Computed values

## SrCuMg₃₀O₃₂ in No. 123
r2SCAN+U results
net magnetization: 0.019 T

## CaHf₃TiSe₈ in No. 166
r2SCAN+rVV10 results
net magnetization: 0.009 T
P(E_F): -1 %

## Ni₃Pd in No. 194
DFT-r2SCAN results
net magnetization: 0.64 T
P(E_F): -80 %
expt.: Ni0.75Pd0.25 (alloy, Fm-3m): saturation moment per atom 0.59 μB

## MnPd2Zn in P4/mmm
DFT-r2SCAN results
net magnetization: 0.96 T
P(E_F): -28 %

## Y₄Ag₃Al in No. 25
DFT-r2SCAN results
net magnetization: 0.031 T
P(E_F): 0.0 %

## Pa₂Se₄Br in No. 46
r2SCAN+rVV10 results
net magnetization: 0.059 T
P(E_F): 100 %

## NaSr₂PuO₆ in No. 14
DFT-r2SCAN results
net magnetization: 0.079 T

## CeSc(BO₃)₂ in No. 148
r2SCAN+U results
net magnetization: 0.10 T